First-principles data

Sn2Ge3Si3 in #8
functional: GFN1-xTB (tight binding)
elastic Debye temperature θ_D: 301.3 K

B5N3P2 in #160
functional: LDA
remark: doubtful: it includes the strain energy of another functional's geometry
enthalpy of formation: -0.68 eV/atom

MnHgTe2 in #160
functional: LDA
remark: not the ground state; doubtful
DOS within ~0.2 eV of E_F: 0.129 states/eV per atom
spin polarization near E_F: -15.39 %

Co2Zn3O5 in P-1
functional: PBE+U
maximum local spin moment: 2.690 μB

Si5C in #119, +2% uniaxial strain along [001]
functional: LDA
computed band gap: 0.00 eV

manganese diboride in #191
functional: PBEsol
remark: not the ground state
atomic volume: 7.3 Å^3/atom
experimental value: volume = 7.92 Å³/atom (diffraction)

HgZnTe2 in #115
functional: PBE+D4
remark: without LO-TO splitting
ω_max(Γ): 143 1/cm

Fe2CoNi5 in Pmmm, -2.4% biaxial strain in the (100) plane
functional: MEAM (force field)
atomic volume: 11.0 Å^3/atom

Co2Pd in #71, +3% biaxial strain in the (001) plane, other dimensions held
functional: PBEsol
average nearest-neighbor distance: 2.536 Å
shortest Pd–neighbor distance in the first coordination shell: 2.560 Å
first-shell Pd bond distance (max.): 2.667 Å

ThCr2Si2-type LaCo2P2
functional: PBEsol
atomic volume: 15.4 Å^3/atom

SrMn5As3 in Cmcm
functional: PBE
atomic volume: 16.1 Å^3/atom

W2Mo2S3Se5 in #156
functional: PBE+D3(BJ)
atomic volume: 18.8 Å^3/atom